r²SCAN+D4 predicts that Cl4K3Na (Cmmm, #65) (remark: without LO-TO splitting) has a top zone-centre optical mode of 186 1/cm.

r²SCAN gives BaRh3B2 (P6/mmm) (remark: without LO-TO splitting) a top zone-centre optical mode of 545 1/cm.

PET-MAD-S 1.6 (machine-learned potential) gives B20 nickel monosilicide (-1.2% strain applied along the [001] axis) (remark: without LO-TO splitting) a top zone-centre optical mode of 387 1/cm. Experimentally, NiSi (Pnma) has a highest zone-centre phonon of 398 cm⁻¹ (film, Raman scattering at room temperature).

MACE-MPA-0 (machine-learned potential) predicts that BaNNi2Si2 (I4/mmm, #139) (remark: without LO-TO splitting) has a top zone-centre optical mode of 670 1/cm.

PET-MAD-S 1.6 (machine-learned potential) predicts that Sr2RuN2 (I4/mmm) (remark: without LO-TO splitting) has a top zone-centre optical mode of 797 1/cm.

GGA-PBEsol predicts that Ba2MnH7 (Cm) (remark: without LO-TO splitting) has a top zone-centre optical mode of 1934 1/cm.

PET-MAD-S 1.6 (machine-learned potential) predicts that CaCl6LaNa (P3, #143) (remark: without LO-TO splitting) has a top zone-centre optical mode of 240 1/cm.

MACE-MPA-0 (machine-learned potential) predicts that CoNiPd (Imm2, #44) (remark: without LO-TO splitting) has a top zone-centre optical mode of 210 1/cm.